Simulation summary

DFT-PBEsol gives Zn3SSeTe (Imm2) a volume of 23.0 Å³ per atom.
TM predicts that SrZrSb (I4/mmm) ((001) biaxial strain, ε = +2.4%) has a volume of 29.7 Å³ per atom.
GLLB-SC predicts that GeSi13 (Cm) (at 1.5 gigapascals) has a hole mass (harmonic mean over directions) of 0.233 m_e.
Measurements on CaSnO3 (R-3) find a band gap of 4.4 eV (powder, optical absorption). HSE12s predicts that ilmenite-type CaSnO3 has a computed band gap of 5.06 eV.
DFT-PBEsol gives InAl2P3 (C2/m) a computed smallest direct gap of 0.599 eV.
r²SCAN+D3(BJ) gives TaW3S7Te (P3m1) (-1.5% [11-20] uniaxial strain) a mean transverse strain of 0.273 %.
rev-vdW-DF2 gives SiSSe (I-4m2) an energy relative to the Pmm2 order of 1.330 meV/atom.
DFT-PBEsol predicts that Nb2Co8NiAl (P3m1) has a lattice constant a of 4.630 Å, a lattice constant c of 7.497 Å, a density of 8.865 g/cm³ and a mean distance to the nearest neighbour of 2.388 Å.
DFT-PBEsol predicts that BaAlGeH (P3m1) has a computed smallest direct gap of 1.178 eV.
DFT (LDA) predicts that CoFe7 (Fm-3m) has a net moment of 1.73 μB per atom.
LAK gives VCrFe (P4/nmm) (remark: doubtful) a computed band gap of 0.00 eV.
WC predicts that NaAlO2 (P63/mmc) (on the lattice of AgAlO2) has a mean electron mass of 0.37 electron masses.
HSE06+BSE gives CaAsS3 (R-3) a binding energy of the lowest direct exciton of 0.653 eV and an energy of the lowest bright exciton of 2.722 eV.
DFT-PBEsol predicts that Mn2FePtPd2 (P4mm) (at the lattice parameters of Mn2FePtNi2) has a density of states within about 0.2 eV of the Fermi level of 0.819 states/eV per atom, a spin polarisation near the Fermi level of -19.84 %, a largest spin moment on one atom of 3.515 μB, a magnetocrystalline anisotropy (positive for an easy axis) of 0.450 meV/atom, a magnetocrystalline anisotropy per volume (positive for an easy axis) of 5.847 MJ/m³ and an orbital moment of the most magnetic element of 0.015 μB.
PET-OMat-S (machine-learned potential) predicts that PtZn2Ge (P63/mmc) has a volume of 16.5 Å³ per atom.
rigid-ion Morse (force field) gives cubic perovskite BaSiO3 (remark: without LO-TO splitting) a top optical phonon of 740 cm⁻¹.